DFT results

Mo2SrSi2C [P4/mmm] by DFT-PBEsol → basal-plane resistivity scaling figure of merit (ρ_0λ) 12.80 10⁻¹⁶ Ω m², c-axis resistivity scaling figure of merit (ρ_0λ) 37.61 10⁻¹⁶ Ω m², Poisson's ratio (Hill) 0.228, longitudinal acoustic velocity (polycrystalline average) 7.020 km/s, transverse sound velocity v_t of the polycrystalline aggregate 4.165 km/s, Debye temperature from elastic constants 543.1 K
Ga2ZnTa [P4/mmm] by DFT (r2SCAN) → basal-plane resistivity scaling figure of merit (ρ_0λ) 8.950 10⁻¹⁶ Ω m², c-axis resistivity scaling figure of merit (ρ_0λ) 8.973 10⁻¹⁶ Ω m²
AlMoNbAg [P4mm] by DFT (r2SCAN) → basal-plane resistivity scaling figure of merit (ρ_0λ) 9.486 10⁻¹⁶ Ω m², c-axis resistivity scaling figure of merit (ρ_0λ) 24.08 10⁻¹⁶ Ω m²
OsB [I41md] by r2SCAN+D3(BJ)-ATM → basal-plane resistivity scaling figure of merit (ρ_0λ) 9.661 10⁻¹⁶ Ω m², c-axis resistivity scaling figure of merit (ρ_0λ) 8.327 10⁻¹⁶ Ω m²
NiPdHf [I4mm] by DFT-PBEsol → basal-plane resistivity scaling figure of merit (ρ_0λ) 8.182 10⁻¹⁶ Ω m², c-axis resistivity scaling figure of merit (ρ_0λ) 19.02 10⁻¹⁶ Ω m²
Cu2V3 [I4/mmm] by DFT-PBEsol → basal-plane resistivity scaling figure of merit (ρ_0λ) 8.220 10⁻¹⁶ Ω m², c-axis resistivity scaling figure of merit (ρ_0λ) 16.80 10⁻¹⁶ Ω m², Poisson's ratio (Hill) 0.330, longitudinal acoustic velocity (polycrystalline average) 6.185 km/s, transverse sound velocity v_t of the polycrystalline aggregate 3.116 km/s, Debye temperature from elastic constants 450.2 K
PtLaN [P42/mmc] by DFT-PBEsol → basal-plane resistivity scaling figure of merit (ρ_0λ) 28.92 10⁻¹⁶ Ω m², c-axis resistivity scaling figure of merit (ρ_0λ) 49.90 10⁻¹⁶ Ω m², Poisson's ratio (Hill) 0.366, longitudinal acoustic velocity (polycrystalline average) 4.255 km/s, transverse sound velocity v_t of the polycrystalline aggregate 1.956 km/s, Debye temperature from elastic constants 251.2 K
AlZn2Cu [I-4m2] by DFT (r2SCAN) → basal-plane resistivity scaling figure of merit (ρ_0λ) 7.218 10⁻¹⁶ Ω m², c-axis resistivity scaling figure of merit (ρ_0λ) 8.249 10⁻¹⁶ Ω m²
bct indium metal by DFT-PBEsol → basal-plane resistivity scaling figure of merit (ρ_0λ) 7.354 10⁻¹⁶ Ω m², c-axis resistivity scaling figure of merit (ρ_0λ) 7.217 10⁻¹⁶ Ω m²
InSc5 [P-62m] by DFT-PBEsol → basal-plane resistivity scaling figure of merit (ρ_0λ) 29.71 10⁻¹⁶ Ω m², c-axis resistivity scaling figure of merit (ρ_0λ) 9.483 10⁻¹⁶ Ω m², Poisson's ratio (Hill) 0.283, longitudinal acoustic velocity (polycrystalline average) 5.033 km/s, transverse sound velocity v_t of the polycrystalline aggregate 2.766 km/s, Debye temperature from elastic constants 323.1 K
Pt3Ru [P4/mmm] by DFT-PBEsol → basal-plane resistivity scaling figure of merit (ρ_0λ) 4.578 10⁻¹⁶ Ω m², c-axis resistivity scaling figure of merit (ρ_0λ) 7.667 10⁻¹⁶ Ω m²
beta-molybdenum digermanide by DFT (r2SCAN) → basal-plane resistivity scaling figure of merit (ρ_0λ) 65.52 10⁻¹⁶ Ω m², c-axis resistivity scaling figure of merit (ρ_0λ) 46.17 10⁻¹⁶ Ω m²
Ti2RuNiAl2 [P-6m2] by DFT-PBEsol → basal-plane resistivity scaling figure of merit (ρ_0λ) 12.47 10⁻¹⁶ Ω m², c-axis resistivity scaling figure of merit (ρ_0λ) 9.418 10⁻¹⁶ Ω m², Poisson's ratio (Hill) 0.363, longitudinal acoustic velocity (polycrystalline average) 6.097 km/s, transverse sound velocity v_t of the polycrystalline aggregate 2.829 km/s, Debye temperature from elastic constants 393.1 K
D022 Pd3Ta by DFT (r2SCAN) → basal-plane resistivity scaling figure of merit (ρ_0λ) 13.92 10⁻¹⁶ Ω m², c-axis resistivity scaling figure of merit (ρ_0λ) 17.93 10⁻¹⁶ Ω m²
BaMgCu [P-6m2] by SG4 → basal-plane resistivity scaling figure of merit (ρ_0λ) 15.11 10⁻¹⁶ Ω m², c-axis resistivity scaling figure of merit (ρ_0λ) 22.30 10⁻¹⁶ Ω m²
Mo2Ge [P-3m1] by DFT-PBEsol → basal-plane resistivity scaling figure of merit (ρ_0λ) 6.671 10⁻¹⁶ Ω m², c-axis resistivity scaling figure of merit (ρ_0λ) 5.205 10⁻¹⁶ Ω m²
MoV3 [P4/mmm] by DFT (r2SCAN) → basal-plane resistivity scaling figure of merit (ρ_0λ) 4.646 10⁻¹⁶ Ω m², c-axis resistivity scaling figure of merit (ρ_0λ) 4.077 10⁻¹⁶ Ω m²
AlGaNi2 [P4/mmm] by DFT-PBEsol → basal-plane resistivity scaling figure of merit (ρ_0λ) 7.091 10⁻¹⁶ Ω m², c-axis resistivity scaling figure of merit (ρ_0λ) 7.608 10⁻¹⁶ Ω m²
SrLaAg2Sn2 [P-3m1] by DFT-PBEsol → basal-plane resistivity scaling figure of merit (ρ_0λ) 24.84 10⁻¹⁶ Ω m², c-axis resistivity scaling figure of merit (ρ_0λ) 25.12 10⁻¹⁶ Ω m², Poisson's ratio (Hill) 0.252, longitudinal acoustic velocity (polycrystalline average) 3.578 km/s, transverse sound velocity v_t of the polycrystalline aggregate 2.060 km/s, Debye temperature from elastic constants 228.5 K
alpha-titanium, +1% uniaxial strain along [0001] by DFT (r2SCAN) → basal-plane resistivity scaling figure of merit (ρ_0λ) 13.40 10⁻¹⁶ Ω m², c-axis resistivity scaling figure of merit (ρ_0λ) 10.45 10⁻¹⁶ Ω m², ΔE vs. the undeformed cell 0.955 meV per atom, σ (uniaxial, tension positive) 1.619 GPa
RuMo3 [P4/mmm], on the lattice of Ta3Ru by DFT-PBEsol → basal-plane resistivity scaling figure of merit (ρ_0λ) 5.351 10⁻¹⁶ Ω m², c-axis resistivity scaling figure of merit (ρ_0λ) 7.527 10⁻¹⁶ Ω m²
Ag4Si [I-42m] by DFT-PBEsol → basal-plane resistivity scaling figure of merit (ρ_0λ) 40.09 10⁻¹⁶ Ω m², c-axis resistivity scaling figure of merit (ρ_0λ) 33.70 10⁻¹⁶ Ω m², Poisson's ratio (Hill) 0.373
Sn4AuCo [P4/mmm] by DFT-PBEsol → basal-plane resistivity scaling figure of merit (ρ_0λ) 15.58 10⁻¹⁶ Ω m², c-axis resistivity scaling figure of merit (ρ_0λ) 13.23 10⁻¹⁶ Ω m², Poisson's ratio (Hill) 0.374, longitudinal acoustic velocity (polycrystalline average) 3.623 km/s, transverse sound velocity v_t of the polycrystalline aggregate 1.624 km/s, Debye temperature from elastic constants 195.2 K
Ru2GeGa [P4/mmm] by DFT (r2SCAN) → basal-plane resistivity scaling figure of merit (ρ_0λ) 8.634 10⁻¹⁶ Ω m², c-axis resistivity scaling figure of merit (ρ_0λ) 8.733 10⁻¹⁶ Ω m²
RuTa2 [I4/mmm] by DFT-PBEsol → basal-plane resistivity scaling figure of merit (ρ_0λ) 6.997 10⁻¹⁶ Ω m², c-axis resistivity scaling figure of merit (ρ_0λ) 10.93 10⁻¹⁶ Ω m²
LaPt3P [P4mm] by DFT-PBEsol → basal-plane resistivity scaling figure of merit (ρ_0λ) 16.66 10⁻¹⁶ Ω m², c-axis resistivity scaling figure of merit (ρ_0λ) 16.38 10⁻¹⁶ Ω m², Poisson's ratio (Hill) 0.327, longitudinal acoustic velocity (polycrystalline average) 4.380 km/s, transverse sound velocity v_t of the polycrystalline aggregate 2.221 km/s, Debye temperature from elastic constants 283.3 K; vs measured: LaPt3P (tetragonal antiperovskite, P4/nmm): Debye temperature = 218 K (ceramic, calorimetric, specific heat)
SrLaPt2P2 [P-3m1] by DFT-PBEsol → basal-plane resistivity scaling figure of merit (ρ_0λ) 17.98 10⁻¹⁶ Ω m², c-axis resistivity scaling figure of merit (ρ_0λ) 669.6 10⁻¹⁶ Ω m², Poisson's ratio (Hill) 0.314, longitudinal acoustic velocity (polycrystalline average) 4.298 km/s, transverse sound velocity v_t of the polycrystalline aggregate 2.237 km/s, Debye temperature from elastic constants 270.1 K
AlCu2Nb [P4mm] by DFT (r2SCAN) → basal-plane resistivity scaling figure of merit (ρ_0λ) 11.11 10⁻¹⁶ Ω m², c-axis resistivity scaling figure of merit (ρ_0λ) 15.41 10⁻¹⁶ Ω m²
La2C [P4/mmm] by DFT (r2SCAN) → basal-plane resistivity scaling figure of merit (ρ_0λ) 18.80 10⁻¹⁶ Ω m², c-axis resistivity scaling figure of merit (ρ_0λ) 17.44 10⁻¹⁶ Ω m²
AlTi2N [R3m] by BEEF-vdW → basal-plane resistivity scaling figure of merit (ρ_0λ) 12.79 10⁻¹⁶ Ω m², c-axis resistivity scaling figure of merit (ρ_0λ) 20.20 10⁻¹⁶ Ω m²
AlAu3 [P-6m2] by DFT (r2SCAN) → basal-plane resistivity scaling figure of merit (ρ_0λ) 15.56 10⁻¹⁶ Ω m², c-axis resistivity scaling figure of merit (ρ_0λ) 15.70 10⁻¹⁶ Ω m²
CuAg [P-3m1] by DFT-PBEsol → basal-plane resistivity scaling figure of merit (ρ_0λ) 7.711 10⁻¹⁶ Ω m², c-axis resistivity scaling figure of merit (ρ_0λ) 8.160 10⁻¹⁶ Ω m², Poisson's ratio (Hill) 0.363, longitudinal acoustic velocity (polycrystalline average) 4.339 km/s, transverse sound velocity v_t of the polycrystalline aggregate 2.012 km/s, Debye temperature from elastic constants 278.4 K